Calculated properties

Calculations on SnSi4C5 (space group R3m, No. 160) with DFT (PBEsol) yield a computed band gap of 0.68 eV.
Calculations on Cu2NiSn (space group Pm, No. 6) (strained +1.5% in shear between [001] and [010]) with LDA (VWN) yield a computed band gap of 0.00 eV.
Calculations on a two-dimensional crystal of ZnCdP2S6 with DFT (PBE) yield an electron affinity of 4.16 eV.
With DFT (PBEsol), we obtain for a two-dimensional crystal of TiSTe a work function of 5.07 eV.
Calculations on PbCdSnTe3 (space group Cm, No. 8) (uniaxially strained by +4.5% along [100], zero transverse strain) with DFT (PBEsol) yield a mean distance to the nearest neighbour of 3.031 Å, a shortest distance from Sn to its first shell of neighbours of 3.055 Å and a longest distance from Sn to its first shell of neighbours of 3.399 Å.
Calculations on MgPbO2 (space group P4mm, No. 99) with PBE0@PBE yield a computed band gap of 3.37 eV.
With GFN1-xTB (tight binding), we obtain for HfTi5C2N2 (space group C2, No. 5) (remark: without LO-TO splitting) a highest zone-center phonon of 524 cm-1.
With LAK, we obtain for rock-salt TiC (space group Fm-3m) a bulk modulus of 263 GPa. In experiments on TiC (Fm-3m), the bulk modulus is 242 GPa (NaCl structure, from elastic constants).
Calculations on TiTaRuCo (space group P4mm, No. 99) with LDA (VWN) yield a computed band gap of 0.00 eV.
Calculations on Pb2CaMoO6 (space group Fm-3m) (on the lattice of Ba2CaMoO6) with SevenNet-0 (machine-learned potential) yield a lowest optical phonon at the zone centre (negative if imaginary) of -186.7 cm⁻¹.
With PET-MAD-S 1.6 (machine-learned potential), we obtain for Mo6GaAs (space group Pm-3, No. 200) ((001) in-plane biaxial strain of +2%) a volume of 15.6 Å³/atom.
With PET-OMat-S (machine-learned potential), we obtain for NaLi2CuMoSe4 (space group P-42m, No. 111) (remark: not the ground state) a volume of 25.0 Å³/atom.
With MACE-MPA-0 (machine-learned potential), we obtain for TaNb3N4 (space group C2/m, No. 12) a formation energy of -0.96 eV/atom.
With revPBE, we obtain for a sheet of MoSTe (remark: doubtful: it includes the strain energy of another functional's geometry) a formation energy of -0.48 eV/atom.
With DFT (PBEsol), we obtain for MnFePtNi (space group Pmmm, No. 47) (remark: doubtful: it includes the strain energy of another functional's geometry) a formation energy of -0.09 eV/atom.
Calculations on Al3P2As (space group P3m1, No. 156) ((10-10) in-plane biaxial strain of +2.25%) with DFT (PBEsol) yield a computed band gap of 0.98 eV.
Calculations on PbZrO3 (lead zirconate) (space group Amm2, No. 38) (under biaxial strain of -3% in the (001) plane, other dimensions fixed) with vdW-DF yield a hole mass (harmonic mean over directions) of 0.573 m_e.
Calculations on Ga3AlO6 (space group R3, No. 146) (-2.4% uniaxial strain parallel to [1-100]) with optB88-vdW yield a computed smallest direct gap of 3.535 eV. In experiments on Al0.5Ga1.5O3 (alloy, monoclinic beta, C2/m), the band gap is 5.15 eV (film, XPS energy loss onset).
Calculations on YIn2AlN4 (space group Pm, No. 6) with LAK yield a hole mass (harmonic mean over directions) of 1.496 m_e.
Calculations on CsKWF6 (space group P4/nmm, No. 129) with WC yield a computed band gap of 0.00 eV.
With PBE+D3(BJ), we obtain for ReSSe (space group P-6m2, No. 187) (in the WSSe lattice) a computed band gap of 0.00 eV. Experimentally, unstrained ReSSe (alloy, P-1) has an optical gap of 1.39 eV (exciton peak in optical absorption).
With rVV10, we obtain for SnReTe4 (space group P-6m2) (at 3 GPa) a spin polarisation near the Fermi level of 2.55 % and a largest spin moment on one atom of 0.171 μB.
With GW (G0W0@LDA), we obtain for zinc-blende magnesium telluride a computed band gap of 3.59 eV. Experiment gives it a band gap of 3.5 eV (quoted in the Experimental column of Table 1).
Calculations on Zn2As2O7 (space group C2/m) with DFT (PBEsol) yield a computed smallest direct gap of 2.247 eV.